Relaxed structures from a DFT study of Ag on Mo's site in MoTe2 (P63/mmc)

They can include metastable forms and reference structures, such as a clean host or a free molecule. Learned potentials proposed many of the starting structures, and made any amorphous part.

A periodic cell (AgMo17Te36, charge -3), relaxed in r2SCAN+rVV10:
54
Lattice="10.6266 0 0 5.3133 9.2029 0 0 0 14.1809" pbc="T T T"
Te 5.338 0.949 1.565
Te 1.975 0.98 1.745
Te 8.894 7.168 1.699
Te 12.365 7.173 1.669
Te 8.676 1.019 1.779
Te 3.489 4.078 1.817
Te 7.092 4.114 1.773
Te 10.6 4.122 1.786
Te 5.322 7.166 1.773
Ag 10.642 1.293 3.543
Mo 3.797 1.953 3.548
Mo 6.826 2.035 3.546
Mo 5.309 5.121 3.546
Mo 8.861 5.245 3.543
Mo 12.344 5.273 3.547
Mo 7.209 8.113 3.547
Mo 14.054 8.083 3.548
Mo 10.643 8.215 3.544
Te 1.969 0.983 5.339
Te 8.679 1.022 5.308
Te 3.489 4.079 5.276
Te 7.097 4.114 5.309
Te 10.598 4.111 5.301
Te 5.323 7.166 5.322
Te 8.896 7.17 5.39
Te 12.365 7.174 5.422
Te 5.342 0.947 5.523
Te 3.54 2.051 8.839
Te 7.085 2.052 8.848
Te 10.628 2.05 8.841
Te 5.307 5.114 8.825
Te 8.855 5.107 8.821
Te 12.391 5.106 8.823
Te 7.079 8.173 8.838
Te 14.17 8.179 8.834
Te 10.623 8.174 8.856
Mo 1.782 1.022 10.635
Mo 5.311 1.035 10.637
Mo 8.857 1.023 10.635
Mo 3.541 4.096 10.636
Mo 7.084 4.106 10.637
Mo 10.623 4.109 10.64
Mo 8.845 7.139 10.637
Mo 12.41 7.145 10.634
Mo 5.311 7.153 10.637
Te 10.627 2.047 12.43
Te 3.542 2.05 12.436
Te 7.088 2.051 12.43
Te 5.307 5.114 12.448
Te 12.394 5.108 12.447
Te 7.081 8.176 12.432
Te 10.625 8.172 12.418
Te 14.169 8.182 12.434
Te 8.85 5.108 12.455

A periodic cell (AgMo17Te36, charge -3, atomic moments summing to 1.7 μB), relaxed in r2SCAN+rVV10 with forces of up to 0.13 eV/Å left:
54
Lattice="10.6266 0 0 5.3133 9.2029 0 0 0 14.1809" pbc="T T T"
Te 5.332 0.966 1.569
Te 1.966 0.972 1.702
Te 8.696 1.025 1.745
Te 8.901 7.175 1.689
Te 12.376 7.199 1.656
Te 3.465 4.061 1.831
Te 7.097 4.093 1.788
Te 10.613 4.119 1.778
Te 5.316 7.174 1.791
Mo 3.792 1.913 3.545
Mo 6.831 1.979 3.545
Mo 5.301 5.109 3.545
Mo 8.862 5.255 3.543
Mo 12.325 5.312 3.538
Mo 7.212 8.12 3.547
Mo 14.039 8.113 3.55
Mo 10.662 8.228 3.545
Ag 10.652 1.306 3.553
Te 3.46 4.063 5.253
Te 7.099 4.094 5.298
Te 10.612 4.113 5.307
Te 5.317 7.171 5.305
Te 1.971 0.969 5.388
Te 8.69 1.02 5.355
Te 8.904 7.171 5.4
Te 12.371 7.186 5.433
Te 5.335 0.964 5.52
Te 3.539 2.048 8.839
Te 7.086 2.05 8.844
Te 10.627 2.047 8.847
Te 5.308 5.113 8.838
Te 8.856 5.109 8.82
Te 12.39 5.108 8.821
Te 7.081 8.175 8.832
Te 14.168 8.183 8.828
Te 10.62 8.178 8.858
Mo 1.785 1.014 10.635
Mo 5.314 1.037 10.639
Mo 8.85 1.016 10.636
Mo 3.532 4.094 10.636
Mo 7.094 4.099 10.636
Mo 10.624 4.113 10.638
Mo 8.843 7.142 10.636
Mo 12.411 7.147 10.632
Mo 5.311 7.165 10.636
Te 3.538 2.046 12.438
Te 7.089 2.048 12.436
Te 10.627 2.046 12.426
Te 5.308 5.112 12.433
Te 12.392 5.109 12.446
Te 7.082 8.175 12.44
Te 10.626 8.172 12.413
Te 14.167 8.18 12.437
Te 8.854 5.108 12.45

A periodic cell (AgMo17Te36, charge -1), relaxed in r2SCAN+rVV10:
54
Lattice="10.6266 0 0 5.3133 9.2029 0 0 0 14.1809" pbc="T T T"
Te 5.348 0.954 1.525
Te 2.058 0.92 1.638
Te 12.357 7.176 1.619
Te 8.643 0.995 1.739
Te 8.959 7.096 1.708
Te 3.442 4.08 1.811
Te 7.103 4.126 1.793
Te 5.309 7.166 1.76
Te 10.639 4.04 1.949
Ag 10.678 1.431 3.368
Mo 3.835 1.952 3.513
Mo 6.809 2.032 3.522
Mo 5.283 5.104 3.536
Mo 7.217 8.121 3.482
Mo 14.015 8.091 3.511
Mo 10.686 8.237 3.54
Mo 8.814 5.224 3.638
Mo 12.349 5.356 3.566
Te 1.924 1.021 5.243
Te 8.762 1.081 5.218
Te 3.45 4.056 5.261
Te 7.042 4.109 5.342
Te 5.32 7.203 5.261
Te 10.587 4.278 5.444
Te 8.884 7.25 5.383
Te 5.353 0.971 5.517
Te 12.383 7.233 5.467
Te 3.538 2.058 8.829
Te 7.089 2.058 8.832
Te 10.628 2.054 8.823
Te 5.307 5.128 8.815
Te 8.847 5.125 8.81
Te 12.397 5.121 8.819
Te 7.079 8.191 8.829
Te 10.622 8.187 8.841
Te 14.176 8.197 8.825
Mo 1.774 1.034 10.626
Mo 5.316 1.042 10.621
Mo 8.864 1.038 10.624
Mo 3.545 4.11 10.62
Mo 7.082 4.114 10.617
Mo 10.624 4.109 10.613
Mo 5.315 7.168 10.623
Mo 8.849 7.16 10.62
Mo 12.409 7.165 10.618
Te 3.544 2.063 12.412
Te 7.087 2.064 12.41
Te 10.627 2.06 12.422
Te 5.309 5.122 12.423
Te 8.854 5.115 12.417
Te 12.391 5.118 12.418
Te 7.083 8.183 12.419
Te 10.624 8.182 12.4
Te 14.17 8.191 12.416

A periodic cell (AgMo17Te36, charge -1, atomic moments summing to 1.8 μB), relaxed in r2SCAN+rVV10:
54
Lattice="10.6266 0 0 5.3133 9.2029 0 0 0 14.1809" pbc="T T T"
Te 5.347 0.953 1.567
Te 1.977 0.976 1.73
Te 8.91 7.175 1.687
Te 12.372 7.177 1.663
Te 8.702 1.035 1.771
Te 3.481 4.08 1.827
Te 7.088 4.111 1.77
Te 10.586 4.152 1.782
Te 5.319 7.188 1.771
Ag 10.657 1.507 3.519
Mo 3.801 1.937 3.541
Mo 6.85 2.029 3.54
Mo 5.317 5.13 3.543
Mo 7.217 8.129 3.537
Mo 14.063 8.133 3.538
Mo 10.664 8.22 3.545
Mo 8.814 5.265 3.553
Mo 12.346 5.294 3.556
Te 1.958 0.988 5.335
Te 8.721 1.05 5.294
Te 3.488 4.077 5.267
Te 7.082 4.108 5.322
Te 5.319 7.195 5.306
Te 10.586 4.193 5.355
Te 8.903 7.191 5.402
Te 12.383 7.196 5.426
Te 5.348 0.956 5.515
Te 3.542 2.059 8.841
Te 7.085 2.062 8.844
Te 10.627 2.057 8.833
Te 5.309 5.126 8.829
Te 8.854 5.12 8.828
Te 12.393 5.118 8.826
Te 7.081 8.188 8.837
Te 10.624 8.186 8.85
Te 14.17 8.193 8.835
Mo 1.775 1.036 10.631
Mo 5.316 1.039 10.633
Mo 8.862 1.037 10.631
Mo 3.544 4.109 10.63
Mo 7.084 4.113 10.631
Mo 10.627 4.108 10.631
Mo 5.314 7.169 10.631
Mo 8.851 7.16 10.631
Mo 12.407 7.162 10.629
Te 3.542 2.059 12.424
Te 7.088 2.061 12.422
Te 10.627 2.056 12.429
Te 5.308 5.125 12.432
Te 8.854 5.118 12.435
Te 12.395 5.118 12.431
Te 7.082 8.187 12.424
Te 10.626 8.181 12.413
Te 14.168 8.19 12.425

A periodic cell (AgMo17Te36, charge -1, atomic moments summing to 3.2 μB), relaxed in r2SCAN+rVV10 with forces of up to 0.18 eV/Å left:
54
Lattice="10.6266 0 0 5.3133 9.2029 0 0 0 14.1809" pbc="T T T"
Te 5.33 0.971 1.616
Te 1.962 0.985 1.699
Te 8.681 1.016 1.717
Te 8.905 7.18 1.676
Te 12.384 7.194 1.657
Te 3.508 4.084 1.808
Te 7.079 4.108 1.761
Te 5.321 7.203 1.78
Te 10.614 4.116 1.86
Ag 10.645 1.541 3.532
Mo 3.745 1.946 3.543
Mo 6.878 2.025 3.541
Mo 5.321 5.135 3.542
Mo 8.794 5.271 3.545
Mo 12.4 5.31 3.546
Mo 7.213 8.143 3.541
Mo 10.659 8.194 3.543
Mo 14.067 8.151 3.542
Te 10.614 4.129 5.24
Te 3.51 4.084 5.279
Te 7.078 4.106 5.322
Te 5.322 7.204 5.304
Te 1.954 0.989 5.378
Te 8.686 1.024 5.359
Te 8.904 7.182 5.41
Te 12.387 7.198 5.431
Te 5.331 0.97 5.47
Te 3.542 2.059 8.839
Te 7.084 2.059 8.841
Te 10.626 2.052 8.836
Te 5.31 5.125 8.834
Te 8.856 5.118 8.832
Te 12.394 5.118 8.829
Te 7.082 8.188 8.834
Te 10.625 8.191 8.85
Te 14.168 8.192 8.832
Mo 1.778 1.031 10.632
Mo 5.316 1.044 10.635
Mo 8.856 1.032 10.632
Mo 3.541 4.106 10.631
Mo 7.087 4.109 10.632
Mo 10.629 4.105 10.631
Mo 5.314 7.173 10.631
Mo 8.852 7.163 10.631
Mo 12.408 7.163 10.63
Te 3.54 2.058 12.428
Te 7.086 2.059 12.427
Te 10.626 2.053 12.426
Te 5.31 5.125 12.429
Te 8.857 5.117 12.431
Te 12.394 5.117 12.431
Te 7.083 8.186 12.428
Te 10.627 8.185 12.414
Te 14.169 8.19 12.427

A periodic cell (AgMo17Te36, charge +1), relaxed in r2SCAN+rVV10:
54
Lattice="10.6266 0 0 5.3133 9.2029 0 0 0 14.1809" pbc="T T T"
Te 5.349 0.96 1.544
Te 12.353 7.219 1.543
Te 8.937 7.205 1.642
Te 1.907 0.954 1.84
Te 3.466 4.047 1.812
Te 7.082 4.099 1.772
Te 10.64 4.255 1.828
Te 5.318 7.152 1.769
Te 8.752 0.957 1.89
Mo 3.824 1.922 3.541
Mo 6.811 2.006 3.542
Ag 10.655 2.079 3.542
Mo 5.283 5.099 3.542
Mo 8.791 5.29 3.542
Mo 12.437 5.424 3.543
Mo 7.202 8.028 3.541
Mo 13.996 7.955 3.542
Mo 10.686 8.22 3.542
Te 1.909 0.951 5.249
Te 8.752 0.961 5.195
Te 3.467 4.048 5.273
Te 7.083 4.1 5.313
Te 10.643 4.258 5.254
Te 5.317 7.151 5.316
Te 8.939 7.205 5.442
Te 5.342 0.962 5.54
Te 12.355 7.228 5.54
Te 3.537 2.046 8.841
Te 7.09 2.049 8.844
Te 10.626 2.044 8.83
Te 5.309 5.108 8.831
Te 8.849 5.108 8.839
Te 12.396 5.108 8.839
Te 7.078 8.177 8.839
Te 14.177 8.183 8.839
Te 10.623 8.182 8.861
Mo 1.769 1.026 10.632
Mo 5.317 1.037 10.635
Mo 8.867 1.03 10.632
Mo 3.546 4.094 10.632
Mo 7.08 4.097 10.633
Mo 10.627 4.089 10.63
Mo 5.316 7.152 10.631
Mo 8.85 7.156 10.632
Mo 12.41 7.158 10.63
Te 3.536 2.047 12.425
Te 7.092 2.05 12.425
Te 10.626 2.045 12.432
Te 5.307 5.11 12.433
Te 8.851 5.108 12.424
Te 12.396 5.108 12.422
Te 7.078 8.178 12.424
Te 10.626 8.178 12.404
Te 14.176 8.182 12.421

A periodic cell (AgMo17Te36, charge +1, atomic moments summing to 1.8 μB), relaxed in r2SCAN+rVV10:
54
Lattice="10.6266 0 0 5.3133 9.2029 0 0 0 14.1809" pbc="T T T"
Te 5.31 0.963 1.581
Te 8.931 7.175 1.628
Te 12.352 7.212 1.592
Te 1.893 0.951 1.82
Te 3.518 4.079 1.801
Te 7.104 4.093 1.766
Te 10.635 4.221 1.827
Te 5.318 7.163 1.752
Te 8.74 0.957 1.857
Mo 3.769 1.954 3.548
Mo 6.851 2.014 3.537
Ag 10.625 2.052 3.544
Mo 5.333 5.127 3.54
Mo 12.428 5.353 3.533
Mo 7.216 8.029 3.526
Mo 14.04 7.994 3.544
Mo 10.65 8.203 3.542
Mo 8.803 5.313 3.558
Te 8.735 0.955 5.226
Te 1.886 0.967 5.251
Te 3.519 4.077 5.28
Te 7.096 4.092 5.322
Te 10.624 4.24 5.274
Te 5.323 7.166 5.325
Te 5.333 0.962 5.501
Te 8.904 7.221 5.455
Te 12.342 7.187 5.492
Te 3.537 2.047 8.841
Te 7.087 2.048 8.843
Te 10.625 2.043 8.831
Te 5.311 5.111 8.832
Te 8.852 5.11 8.839
Te 12.399 5.108 8.841
Te 7.079 8.181 8.844
Te 14.174 8.181 8.839
Te 10.626 8.183 8.857
Mo 1.768 1.029 10.635
Mo 5.316 1.035 10.634
Mo 8.865 1.029 10.632
Mo 3.549 4.096 10.633
Mo 7.082 4.097 10.632
Mo 10.629 4.088 10.629
Mo 5.316 7.154 10.632
Mo 8.853 7.158 10.632
Mo 12.408 7.157 10.632
Te 3.538 2.048 12.425
Te 7.088 2.049 12.426
Te 10.624 2.045 12.433
Te 5.312 5.111 12.433
Te 8.854 5.107 12.421
Te 12.397 5.108 12.424
Te 7.08 8.179 12.424
Te 10.628 8.178 12.41
Te 14.173 8.181 12.422

A periodic cell (AgMo17Te36, charge +3), relaxed in r2SCAN+rVV10 with forces of up to 0.13 eV/Å left:
54
Lattice="10.6266 0 0 5.3133 9.2029 0 0 0 14.1809" pbc="T T T"
Te 5.314 0.972 1.612
Te 8.926 7.199 1.576
Te 12.353 7.19 1.613
Te 7.09 4.091 1.743
Te 5.314 7.17 1.745
Te 1.898 0.892 1.81
Te 3.521 4.08 1.78
Te 10.583 4.269 1.823
Te 8.791 0.984 1.881
Mo 3.726 1.974 3.541
Mo 6.878 2.034 3.539
Ag 10.752 2.113 3.543
Mo 5.339 5.133 3.542
Mo 12.441 5.319 3.543
Mo 8.717 5.357 3.541
Mo 7.222 7.946 3.543
Mo 14.058 8.003 3.545
Mo 10.631 8.184 3.542
Te 8.789 0.986 5.204
Te 1.898 0.896 5.269
Te 3.523 4.077 5.304
Te 7.092 4.088 5.336
Te 10.58 4.274 5.267
Te 5.316 7.166 5.342
Te 5.317 0.971 5.469
Te 8.927 7.196 5.507
Te 12.351 7.187 5.474
Te 3.536 2.046 8.84
Te 7.084 2.047 8.837
Te 10.622 2.042 8.828
Te 5.309 5.108 8.827
Te 8.846 5.106 8.845
Te 12.398 5.106 8.839
Te 7.075 8.179 8.843
Te 14.171 8.18 8.834
Te 10.627 8.185 8.859
Mo 1.763 1.031 10.634
Mo 5.319 1.038 10.633
Mo 8.861 1.028 10.632
Mo 3.551 4.097 10.632
Mo 7.073 4.093 10.636
Mo 10.628 4.083 10.629
Mo 5.308 7.149 10.628
Mo 8.851 7.158 10.632
Mo 12.413 7.157 10.632
Te 3.536 2.048 12.425
Te 7.085 2.047 12.43
Te 10.622 2.044 12.435
Te 5.307 5.111 12.437
Te 8.85 5.106 12.421
Te 12.396 5.106 12.424
Te 7.074 8.177 12.419
Te 10.631 8.178 12.406
Te 14.171 8.179 12.427

A periodic cell (AgMo17Te36, charge -2, atomic moments summing to 0.9 μB), relaxed in r2SCAN+rVV10 with forces of up to 0.12 eV/Å left:
54
Lattice="10.6266 0 0 5.3133 9.2029 0 0 0 14.1809" pbc="T T T"
Te 5.338 0.95 1.527
Te 8.907 7.183 1.682
Te 12.365 7.191 1.652
Te 1.978 0.973 1.752
Te 8.689 1.022 1.794
Te 3.462 4.066 1.831
Te 7.104 4.093 1.793
Te 10.6 4.132 1.773
Te 5.316 7.165 1.784
Ag 10.651 1.33 3.55
Mo 3.842 1.925 3.545
Mo 6.786 1.983 3.545
Mo 5.301 5.106 3.544
Mo 8.871 5.27 3.542
Mo 12.318 5.307 3.541
Mo 7.214 8.1 3.547
Mo 14.037 8.085 3.549
Mo 10.66 8.244 3.546
Te 1.979 0.971 5.339
Te 8.685 1.022 5.304
Te 3.459 4.067 5.254
Te 7.106 4.095 5.292
Te 10.599 4.128 5.316
Te 5.317 7.162 5.311
Te 8.91 7.178 5.408
Te 12.363 7.185 5.438
Te 5.337 0.95 5.563
Te 3.539 2.049 8.843
Te 10.628 2.047 8.839
Te 7.086 2.051 8.849
Te 5.307 5.111 8.829
Te 8.854 5.107 8.826
Te 12.39 5.107 8.827
Te 7.078 8.174 8.839
Te 14.172 8.181 8.835
Te 10.62 8.174 8.858
Mo 1.777 1.022 10.635
Mo 5.314 1.032 10.637
Mo 8.861 1.023 10.635
Mo 3.541 4.097 10.636
Mo 7.085 4.102 10.636
Mo 10.624 4.102 10.638
Mo 8.846 7.143 10.637
Mo 5.311 7.154 10.636
Mo 12.409 7.151 10.632
Te 3.539 2.049 12.431
Te 7.089 2.05 12.427
Te 10.627 2.046 12.433
Te 5.307 5.111 12.441
Te 8.852 5.107 12.446
Te 12.393 5.109 12.441
Te 7.079 8.175 12.431
Te 10.625 8.171 12.414
Te 14.17 8.179 12.432

A periodic cell (AgMo17Te36, charge -2, atomic moments summing to 2.5 μB), relaxed in r2SCAN+rVV10:
54
Lattice="10.6266 0 0 5.3133 9.2029 0 0 0 14.1809" pbc="T T T"
Te 5.338 0.949 1.61
Te 1.994 0.945 1.655
Te 8.668 0.995 1.679
Te 8.906 7.133 1.703
Te 12.374 7.151 1.685
Te 3.475 4.062 1.831
Te 7.086 4.094 1.782
Te 5.314 7.175 1.777
Te 10.597 4.066 1.852
Ag 10.652 1.434 3.462
Mo 3.753 1.914 3.542
Mo 6.887 2.005 3.54
Mo 5.306 5.111 3.549
Mo 7.21 8.143 3.526
Mo 14.067 8.159 3.532
Mo 8.81 5.232 3.582
Mo 12.353 5.269 3.578
Mo 10.654 8.188 3.552
Te 8.734 1.05 5.336
Te 3.491 4.055 5.282
Te 7.067 4.088 5.332
Te 5.317 7.196 5.293
Te 1.93 0.991 5.363
Te 10.594 4.194 5.406
Te 8.881 7.186 5.402
Te 12.396 7.196 5.421
Te 5.34 0.958 5.477
Te 3.541 2.044 8.839
Te 7.084 2.045 8.842
Te 10.626 2.041 8.846
Te 5.308 5.115 8.84
Te 8.853 5.108 8.823
Te 12.394 5.106 8.823
Te 7.081 8.176 8.835
Te 14.166 8.182 8.832
Te 10.623 8.175 8.854
Mo 1.784 1.016 10.637
Mo 5.314 1.032 10.637
Mo 8.849 1.016 10.638
Mo 3.534 4.09 10.635
Mo 7.092 4.094 10.635
Mo 10.626 4.105 10.631
Mo 8.845 7.143 10.634
Mo 12.41 7.146 10.633
Mo 5.311 7.167 10.635
Te 3.542 2.045 12.435
Te 7.084 2.046 12.434
Te 10.626 2.044 12.425
Te 5.308 5.111 12.428
Te 8.856 5.104 12.441
Te 12.391 5.104 12.44
Te 7.084 8.172 12.436
Te 10.625 8.169 12.415
Te 14.164 8.176 12.436

A periodic cell (AgMo17Te36, atomic moments summing to 0.7 μB), relaxed in r2SCAN+rVV10 with forces of up to 0.27 eV/Å left:
54
Lattice="10.6266 0 0 5.3133 9.2029 0 0 0 14.1809" pbc="T T T"
Te 5.353 0.952 1.526
Te 12.368 7.204 1.578
Te 1.988 0.971 1.744
Te 8.93 7.177 1.67
Te 8.688 1.01 1.796
Te 3.459 4.061 1.803
Te 7.068 4.109 1.756
Te 5.315 7.179 1.779
Te 10.625 4.15 1.853
Ag 10.665 1.481 3.531
Mo 3.845 1.946 3.531
Mo 6.798 2.022 3.531
Mo 5.28 5.097 3.533
Mo 8.79 5.244 3.531
Mo 12.395 5.387 3.531
Mo 7.221 8.102 3.53
Mo 13.995 8.056 3.533
Mo 10.692 8.219 3.531
Te 10.624 4.149 5.205
Te 1.987 0.969 5.316
Te 8.686 1.011 5.269
Te 3.457 4.06 5.261
Te 7.071 4.108 5.307
Te 5.316 7.181 5.284
Te 8.931 7.176 5.389
Te 5.351 0.952 5.535
Te 12.367 7.204 5.484
Te 10.629 2.048 8.815
Te 3.542 2.054 8.828
Te 7.088 2.056 8.831
Te 5.309 5.118 8.814
Te 8.853 5.112 8.818
Te 12.393 5.112 8.819
Te 7.082 8.179 8.822
Te 10.624 8.183 8.843
Te 14.175 8.187 8.821
Mo 1.773 1.028 10.617
Mo 5.319 1.037 10.621
Mo 8.867 1.032 10.617
Mo 3.545 4.104 10.617
Mo 7.082 4.106 10.617
Mo 10.627 4.095 10.617
Mo 5.316 7.161 10.617
Mo 8.852 7.156 10.618
Mo 12.409 7.159 10.616
Te 10.629 2.048 12.418
Te 3.541 2.054 12.409
Te 7.091 2.056 12.408
Te 5.308 5.119 12.419
Te 8.853 5.111 12.416
Te 12.393 5.112 12.413
Te 7.082 8.181 12.413
Te 10.626 8.178 12.396
Te 14.173 8.186 12.41

A periodic cell (AgMo17Te36, atomic moments summing to 2.4 μB), relaxed in r2SCAN+rVV10 with forces of up to 0.11 eV/Å left:
54
Lattice="10.6266 0 0 5.3133 9.2029 0 0 0 14.1809" pbc="T T T"
Te 5.33 0.944 1.551
Te 12.364 7.176 1.635
Te 1.977 0.982 1.738
Te 8.913 7.175 1.652
Te 8.663 1.012 1.765
Te 3.508 4.088 1.798
Te 7.083 4.108 1.757
Te 5.32 7.194 1.761
Te 10.605 4.122 1.87
Ag 10.64 1.507 3.505
Mo 3.799 1.958 3.529
Mo 6.822 2.026 3.53
Mo 5.322 5.135 3.533
Mo 8.796 5.288 3.541
Mo 12.397 5.311 3.543
Mo 7.227 8.11 3.529
Mo 14.05 8.108 3.529
Mo 10.651 8.203 3.534
Te 10.605 4.157 5.242
Te 1.954 0.997 5.304
Te 8.684 1.029 5.277
Te 3.515 4.084 5.271
Te 7.08 4.103 5.312
Te 5.32 7.198 5.299
Te 8.907 7.187 5.418
Te 12.373 7.193 5.435
Te 5.327 0.947 5.508
Te 3.541 2.059 8.831
Te 7.086 2.06 8.832
Te 10.626 2.052 8.819
Te 5.31 5.125 8.818
Te 8.855 5.118 8.823
Te 12.394 5.117 8.82
Te 7.081 8.188 8.826
Te 10.626 8.188 8.84
Te 14.171 8.192 8.823
Mo 1.772 1.036 10.62
Mo 5.317 1.04 10.622
Mo 8.864 1.036 10.62
Mo 3.546 4.109 10.619
Mo 7.083 4.112 10.62
Mo 10.628 4.1 10.618
Mo 5.314 7.169 10.619
Mo 8.854 7.163 10.619
Mo 12.407 7.163 10.618
Te 3.541 2.059 12.411
Te 7.087 2.06 12.41
Te 10.626 2.053 12.42
Te 5.31 5.125 12.42
Te 8.856 5.117 12.417
Te 12.394 5.116 12.416
Te 7.082 8.187 12.412
Te 10.628 8.182 12.402
Te 14.169 8.19 12.414

A periodic cell (AgMo17Te36, charge +2, atomic moments summing to 0.9 μB), relaxed in r2SCAN+rVV10:
54
Lattice="10.6266 0 0 5.3133 9.2029 0 0 0 14.1809" pbc="T T T"
Te 5.324 0.964 1.578
Te 8.924 7.199 1.624
Te 12.343 7.198 1.572
Te 1.89 0.944 1.833
Te 3.495 4.066 1.785
Te 7.084 4.096 1.769
Te 10.623 4.246 1.83
Te 5.312 7.165 1.761
Te 8.742 0.953 1.863
Mo 3.775 1.962 3.541
Mo 6.842 2.009 3.542
Ag 10.634 2.063 3.542
Mo 5.292 5.114 3.543
Mo 8.773 5.313 3.544
Mo 12.451 5.371 3.543
Mo 7.203 8.009 3.541
Mo 14.01 7.977 3.542
Mo 10.656 8.201 3.542
Te 8.743 0.955 5.219
Te 1.891 0.944 5.253
Te 3.495 4.063 5.299
Te 7.085 4.093 5.318
Te 10.624 4.245 5.253
Te 5.313 7.162 5.325
Te 5.32 0.963 5.506
Te 8.924 7.199 5.463
Te 12.346 7.202 5.512
Te 3.538 2.048 8.841
Te 7.087 2.049 8.842
Te 10.625 2.044 8.83
Te 5.311 5.11 8.832
Te 8.851 5.109 8.842
Te 12.398 5.107 8.841
Te 7.079 8.18 8.841
Te 14.175 8.182 8.838
Te 10.627 8.185 8.861
Mo 1.768 1.029 10.633
Mo 5.317 1.038 10.635
Mo 8.866 1.03 10.633
Mo 3.549 4.096 10.633
Mo 7.081 4.097 10.634
Mo 10.629 4.087 10.631
Mo 5.315 7.153 10.63
Mo 8.852 7.158 10.632
Mo 12.412 7.157 10.631
Te 3.537 2.048 12.424
Te 7.089 2.05 12.427
Te 10.625 2.044 12.434
Te 5.31 5.112 12.433
Te 8.853 5.108 12.424
Te 12.397 5.107 12.423
Te 7.079 8.178 12.422
Te 10.629 8.179 12.405
Te 14.174 8.181 12.423

A periodic cell (AgMo17Te36, charge -4, atomic moments summing to 0.8 μB), relaxed in r2SCAN+rVV10:
54
Lattice="10.6266 0 0 5.3133 9.2029 0 0 0 14.1809" pbc="T T T"
Te 5.339 0.983 1.594
Te 1.96 1 1.702
Te 8.69 1.039 1.738
Te 8.897 7.187 1.705
Te 12.379 7.201 1.667
Te 3.493 4.086 1.815
Te 7.093 4.128 1.769
Te 10.61 4.132 1.783
Te 5.325 7.192 1.777
Ag 10.646 1.295 3.547
Mo 3.762 1.95 3.543
Mo 6.859 2.043 3.542
Mo 5.313 5.139 3.541
Mo 8.862 5.253 3.537
Mo 12.351 5.296 3.537
Mo 14.06 8.12 3.545
Mo 7.208 8.151 3.544
Mo 10.655 8.229 3.541
Te 8.686 1.036 5.348
Te 3.49 4.089 5.264
Te 7.097 4.13 5.304
Te 10.609 4.116 5.286
Te 5.327 7.188 5.314
Te 1.964 0.996 5.383
Te 8.899 7.183 5.377
Te 12.376 7.192 5.417
Te 5.342 0.981 5.488
Te 3.541 2.066 8.825
Te 7.089 2.062 8.83
Te 8.857 5.128 8.802
Te 12.392 5.121 8.802
Te 7.085 8.187 8.816
Te 14.164 8.197 8.814
Te 10.629 2.065 8.865
Te 5.311 5.129 8.851
Te 10.624 8.191 8.868
Mo 1.812 1.013 10.631
Mo 8.828 1.018 10.633
Mo 5.313 1.073 10.635
Mo 3.513 4.101 10.633
Mo 7.119 4.104 10.633
Mo 10.624 4.164 10.636
Mo 8.827 7.144 10.633
Mo 12.428 7.142 10.63
Mo 5.311 7.205 10.632
Te 3.54 2.062 12.447
Te 7.09 2.061 12.443
Te 10.629 2.063 12.401
Te 5.311 5.129 12.415
Te 7.087 8.189 12.446
Te 10.627 8.187 12.398
Te 14.165 8.197 12.444
Te 8.852 5.127 12.465
Te 12.394 5.122 12.46

A periodic cell (AgMo17Te36, charge +3), relaxed in r2SCAN+rVV10:
54
Lattice="10.6266 0 0 5.3133 9.2029 0 0 0 14.1809" pbc="T T T"
Te 5.298 0.993 1.614
Te 8.908 7.223 1.594
Te 12.333 7.216 1.617
Te 1.887 0.951 1.847
Te 3.516 4.113 1.783
Te 7.081 4.116 1.765
Te 5.298 7.212 1.767
Te 8.74 0.998 1.858
Te 10.592 4.284 1.857
Mo 3.746 2.025 3.554
Mo 6.856 2.045 3.555
Ag 10.64 2.077 3.555
Mo 5.316 5.157 3.556
Mo 8.718 5.381 3.555
Mo 12.46 5.36 3.557
Mo 7.218 7.991 3.556
Mo 14.021 8.044 3.559
Mo 10.612 8.208 3.555
Te 1.888 0.952 5.262
Te 8.74 1 5.255
Te 3.517 4.109 5.328
Te 7.084 4.113 5.345
Te 10.588 4.284 5.258
Te 5.303 7.207 5.348
Te 5.297 0.993 5.496
Te 8.909 7.222 5.517
Te 12.331 7.215 5.498
Te 10.623 2.046 8.835
Te 3.536 2.052 8.848
Te 7.084 2.051 8.846
Te 5.311 5.113 8.834
Te 12.397 5.109 8.847
Te 7.076 8.183 8.849
Te 14.172 8.183 8.843
Te 8.849 5.109 8.85
Te 10.627 8.189 8.867
Mo 1.763 1.034 10.641
Mo 5.318 1.044 10.641
Mo 8.862 1.031 10.639
Mo 3.552 4.102 10.639
Mo 7.076 4.098 10.642
Mo 10.628 4.086 10.637
Mo 5.311 7.153 10.636
Mo 8.851 7.161 10.639
Mo 12.412 7.16 10.638
Te 10.622 2.046 12.444
Te 3.535 2.054 12.432
Te 7.086 2.052 12.437
Te 5.31 5.116 12.444
Te 8.852 5.109 12.43
Te 12.396 5.109 12.431
Te 7.076 8.181 12.427
Te 10.629 8.183 12.412
Te 14.171 8.181 12.432
